First-principles data

crystal & space group & case & functional & remark & highest optical phonon frequency at Γ [1/cm] & observed \\
\hline
RuNi & P4/mmm & +1.5% uniaxial strain along [100] & DFT-PBEsol & without LO-TO splitting & 243 & - \\
hexagonal Ca2STe & P-6m2, no. 187 & - & MACE-MPA-0 (machine-learned potential) & without LO-TO splitting & 215 & - \\
hexagonal diamond Si & P63/mmc & -2.25% biaxial strain in the (0001) plane & modified Tersoff (force field) & without LO-TO splitting & 641 & unstrained Si (4-layer polytype, P63/mmc): highest zone-centre phonon = 516 cm⁻¹ (powder, Raman at room temperature) \\
cubic SrCd & Pm-3m, no. 221 & - & SevenNet-l3i5 (machine-learned potential) & without LO-TO splitting & 73 & - \\